{"formula": "CsPbBr3", "sg": "R-3c", "case": "+3% biaxial strain in the (0001) plane", "xc": "hybrid DFT (HSE06)", "atomic volume [A^3/atom]": 42.4, "expt.": "unstrained CsPbBr3 (Pnma): volume 39.83 Å³/atom (diffraction)"}
{"formula": "Cu2GaAlS4", "sg": "I-42m", "xc": "DFT (PBEsol)", "atomic volume [A^3/atom]": 18.1}
{"formula": "AlInGa2As3Sb", "sg": "Amm2", "case": "+1.5% biaxial strain in the (001) plane", "xc": "r2SCAN+SOC", "atomic volume [A^3/atom]": 26.1}
{"formula": "Hg2Zn4S3Te3", "sg": "P3m1", "xc": "DFT (PBEsol)", "atomic volume [A^3/atom]": 25.4}